Calculated properties

According to mBEEF, HfTi₂VN₄ [P3m1] has an atomic volume of 9.7 A^3/atom. According to GGA-PBEsol, Ga₄In₂PSb₅ [P3m1] has an atomic volume of 29.1 A^3/atom. At the vdW-DF3-opt2 level, GaAl₂Sb₃ [C222] shows an atomic volume of 29.4 A^3/atom. According to SCAN+rVV10, D022 MoNi3 [I4/mmm] has an atomic volume of 11.4 A^3/atom. When MoNi3 (Pmmn) is measured, the volume is 11.90 Å³/atom (diffraction). According to r2SCAN+D3(BJ), Rb2CaBr2I2 [I4/mmm] has an atomic volume of 41.3 A^3/atom. At the SevenNet-0 (machine-learned potential) level, WFe₃Si₂ [P4/mmm] (-0.75% [100] uniaxial strain) shows an atomic volume of 11.6 A^3/atom. At the r²SCAN level, LuTaN₂ [P6₃/mmc] shows an atomic volume of 11.5 A^3/atom. According to TPSS, CaYSn₂ [Amm2] has an atomic volume of 28.5 A^3/atom.